Calculated properties

formula	symmetry	system	method	remark	result	measured
tetragonal GeO<sub>2</sub>	-	ε<sub>biax</sub> = +0.75% in the (110) plane	MACE-MPA-0 (machine-learned potential)	-	mean atomic volume 9.9 A^3/atom	unstrained GeO2 (P42/mnm): volume = 9.21 Å³/atom (diffraction)
Mo<sub>3</sub>SnS<sub>8</sub>	#25	-	PBE+D3(BJ)	doubtful: the average over energy may be far from the value at the Fermi level itself, and can even change the other way	electronic density of states near the Fermi level (within about 0.4 eV) 0.218 states/eV per atom	-
GdHgPb	#194	-	r2SCAN	doubtful	electronic density of states near the Fermi level (within about 0.2 eV) 0.395 states/eV per atom; spin polarisation near the Fermi level -7.57 %	-
In<sub>2</sub>Al<sub>8</sub>P<sub>5</sub>Sb<sub>5</sub>	#8	-	HSE06@PBE	-	calculated band gap 1.10 eV	-
wurtzite ZnSe	#186	-	r2SCAN	-	calculated lowest direct band-gap energy E<sub>dir</sub> 2.007 eV	band gap = 2.8 eV (wurtzite, 300 K, direct)
MoZrS<sub>4</sub>	#65	P = 3 GPa	r2SCAN	-	cell parameter a 8.430 Å; length of lattice vector b 8.502 Å; cell parameter along the c axis 3.417 Å; crystal density 4.277 g/cm3; avg. NN distance r<sub>NN</sub> 2.411 Å; minimum first-shell coordination distance d<sub>min</sub> of Mo 2.382 Å	-
AlGa<sub>2</sub>P<sub>3</sub>O<sub>12</sub>	#5	-	HSE06@PBE	-	calculated lowest direct band-gap energy E<sub>dir</sub> 6.666 eV	-
ZrPtS2Se2	-	sheet	GFN1-xTB (tight binding)	-	harmonic average of the effective mass of holes over crystal directions 2.162 m0	-
Ba<sub>2</sub>Sb<sub>2</sub>O<sub>5</sub>	#14	-	MS2	doubtful	harmonic average of the effective mass of holes over crystal directions 1.239 m0	-
GeSiO<sub>4</sub>	#5	P = 3 GPa	LDA	-	electron band mass 0.56 m0	-
AlCu	P21/m	-	PBEsol	-	mean atomic volume 13.5 A^3/atom	AlCu (C2/m): volume = 14.03 Å³/atom (diffraction)
HfNb2TiO8	Cmm2	+1.5% biaxial strain in the (010) plane	PBEsol	-	first-shell Nb bond distance (max.) 2.062 Å; out-of-plane strain ε<sub>⊥</sub> for the (010) orientation -0.596 %	-
FeNi<sub>2</sub>	#65	ε<sub>biax</sub> = -1.5% in the (100) plane	PET-OMat-S (machine-learned potential)	-	E(ε) − E(0) 3.358 meV per atom; average of the two in-plane principal stresses (tension taken as positive) -3.386 GPa	-
SiGe	#40	-	PBE	-	first-shell Si bond distance (max.) 2.453 Å	-
VSeTe	-	isolated sheet, biaxial strain ε<sub>∥</sub> = -1%	PBEsol	-	highest spin magnetic moment among all atomic sites 0.982 μ_B	-
HfCo<sub>2</sub>NiSi<sub>4</sub>	#6	-	LAK	doubtful: it includes the strain energy of another functional's geometry	E<sub>form</sub> -0.17 eV/atom	-